Calculated properties

| Compound | Symmetry | Case | Theory | Remark | Result | lab value |
|---|---|---|---|---|---|---|
| Rb2K2Na4Se3S | I4mm | - | HSE06 | - | theoretical Eg 3.02 eV | - |
| CuSc2O | R3m | - | HSE06 | without LO-TO splitting | maximum zone-center phonon frequency (no LO-TO splitting) 353 cm⁻¹ | - |
| Na2InI3 | Immm | - | r2SCAN | - | atomic volume 37.1 Å³ per atom | - |
| MgCdZn2Se4 | Pmm2 | - | PBEsol | doubtful | average electronic part of the relative permittivity 6.726; average lattice thermal conductivity at 300 K 6.247 W/(m K); mean phonon thermal conductivity κph at 300 K, excluding phonon-isotope scattering 6.436 W/(m K); orientationally averaged refractive index in the long-wavelength limit 2.594 | - |
| bismuth thiobromide (BiSBr) | P2_1/m | - | GW (G0W0 from PBE) | - | theoretical direct gap Eg,dir 2.824 eV | BiSBr (Pnma): smallest direct gap = 2.25 eV (nanostructure, optical absorption) |
| L12 Ni3Ge | Pm-3m | +1.6% uniaxial strain along [111], other dimensions held | WC | - | DOS within ~0.2 eV of EF 0.606 states/eV per atom; Fermi-surface average of vF 1.425 10⁵ m/s | - |
| Zr4Rh4AsP3 | P-43m | - | r2SCAN | - | atomic volume 17.9 Å³ per atom | - |
| Co2NiSi3 | C2/m | - | rVV10 | doubtful: it includes the strain energy of another functional's geometry | formation energy per atom -0.26 eV per atom | - |
| Ti2Se | P6_3/mmc | on the lattice of Ti2S | HSE06 | - | lowest q = 0 optical phonon frequency ν_opt (minus sign if imaginary) 116.1 cm⁻¹ | - |
| Ca2Co3Au | R-3m | - | PET-OMat-S (machine-learned potential) | - | formation energy per atom -0.10 eV per atom | - |
| WMoN | P4/nmm | - | SG4 | - | atomic volume 11.8 Å³ per atom | - |
| GaVO4 | I41/amd | on the lattice of ScVO4 | GW (G0W0 from r2SCAN) | - | theoretical direct gap Eg,dir 4.141 eV | - |
| A15 Zr3Au | Pm-3n | - | rMS-RPBEl | - | atomic volume 20.8 Å³ per atom | volume = 20.64 Å³/atom (diffraction) |
| W2GeSi3 | P4mm | - | PBEsol | - | ⟨ρλ⟩ (orientational average) 44.68 10⁻¹⁶ Ω m²; ρλ perpendicular to the c-axis 50.25 10⁻¹⁶ Ω m²; ρ0 × λ (∥ c) 36.58 10⁻¹⁶ Ω m²; VRH Poisson's ratio 0.171; polycrystalline P-wave velocity 6.666 km/s; transverse sound velocity vt of the polycrystalline aggregate 4.202 km/s | - |
| B2 YRh | - | - | PBEsol | - | incompressibility 121 GPa | - |
| Li3WO3F3 | R3 | - | PBEsol | - | formation energy per atom -2.61 eV per atom | - |
| TiMnTe4 | P-3m1 | - | PBEsol+DMFT | - | long-time d-shell moment in the paramagnet (maximum over sites) 3.092 μB; largest instantaneous d-electron local moment 3.326 μB | - |
| Cd2Zn2Se3Te | C2 | - | r2SCAN | - | incompressibility 54 GPa | - |
| HgPbSe2 | Pmc2_1 | - | PET-OMat-S (machine-learned potential) | - | atomic volume 34.7 Å³ per atom | - |
| In2Te | R-3m | at 8 GPa | MACE-MPA-0 (machine-learned potential) | - | atomic volume 26.5 Å³ per atom | - |
| LiTlCl2 | Cmcm | - | r2SCAN | - | a-axis length 4.037 angstrom; b lattice parameter 14.35 angstrom; cell parameter along the c axis 7.101 angstrom; density 4.558 g/cm3; mean nearest-neighbor separation 2.579 angstrom; distance from thallium to the closest atom in its first coordination shell 3.250 angstrom | - |
| Ta2MoN3 | P-62c | - | PBEsol | without LO-TO splitting | maximum zone-center phonon frequency (no LO-TO splitting) 677 cm⁻¹ | - |
| CaAgMgSi2 | I-4m2 | - | HSE06 | - | atomic volume 20.0 Å³ per atom | - |
| Hf2GaAl3 | R-3m | - | PET-MAD-S 1.6 (machine-learned potential) | - | VRH shear modulus G 91.51 GPa; E_VRH 218.5 GPa; single-crystal elastic constant C11 246.0 GPa; single-crystal elastic constant C12 61.75 GPa; single-crystal elastic constant C13 56.49 GPa; single-crystal elastic constant C33 230.3 GPa | - |